DFT results

HSE06 gives Cd3Se2Te in P3m1 (+3% biaxial strain in the (0001) plane) a volume of 32 Å³ per atom.
BEEF-vdW predicts that spinel cadmium aluminum oxide has a volume of 11 Å³ per atom.
HSE06 gives Cu2HgSiSeTe3 in Cm a volume of 27 Å³ per atom.
rVV10 predicts that HfTaSnSe6 in P3m1 has a volume of 25 Å³ per atom.
r2SCAN predicts that TiCu2Al in Fm-3m (+1.6% biaxial strain in the (001) plane) has a volume of 14 Å³ per atom. In the lab, unstrained TiCu2Al (Fm-3m) shows a volume of 13.66 Å³/atom (diffraction).
PBEsol gives LaPt2GaGe in I4mm a volume of 19 Å³ per atom.
TPSS predicts that Nb3Pd in P4/mmm has a volume of 17 Å³ per atom.
PBEsol predicts that TiNbGeC in P63mc has a volume of 13 Å³ per atom.
PET-OMat-S (machine-learned potential) gives Cu4SnGeS6 in Cm (+1% biaxial strain in the (100) plane) a volume of 20 Å³ per atom.
LDA gives CaSn2 in P-3m1 (+3% uniaxial strain along [11-20]) a volume of 28 Å³ per atom.
HSE06 predicts that Mn4Rh4BiSb3 in P-43m has a volume of 20 Å³ per atom.
PET-MAD-S 1.6 (machine-learned potential) gives ZnTe (zinc telluride) in R3m a volume of 29 Å³ per atom. Experimentally, ZnTe (F-43m) has a volume of 28.22 Å³/atom (diffraction).
PBEsol predicts that CaAgSi3 in I4mm has a volume of 18 Å³ per atom.
PBEsol gives Mg2Cu3S4Te in R3m (+1.5% uniaxial strain along [0001]) a volume of 21 Å³ per atom.
HSEsol predicts that ordered CaMgAu2Al0.5Ga0.5 in C222 has a volume of 21 Å³ per atom.
PET-OMAD-S (machine-learned potential) predicts that In3As2P in I-4m2 has a volume of 27 Å³ per atom.
MS0 predicts that Y8Ru2CoNi in P422 has a volume of 24 Å³ per atom.
PET-MAD-S 1.6 (machine-learned potential) gives InGa2AlP4 in Pmm2 a volume of 22 Å³ per atom.
PBEsol predicts that CaCoMnGe2 in I-4m2 (+1.5% biaxial strain in the (001) plane) has a volume of 16 Å³ per atom.
HSEsol gives Au3Ag4 in Immm (+2.4% uniaxial strain along [010]) a volume of 17 Å³ per atom.
r2SCAN predicts that RbZnP in P4/nmm has a volume of 24 Å³ per atom.
vdW-DF3-opt2 predicts that Heusler HfPd2Sn in Fm-3m has a volume of 18 Å³ per atom.
PBEsol gives BaSi6N8O in Imm2 (at 6 GPa) a volume of 12 Å³ per atom.
mBEEF gives In2Al3As2Sb3 in R3m a volume of 29 Å³ per atom.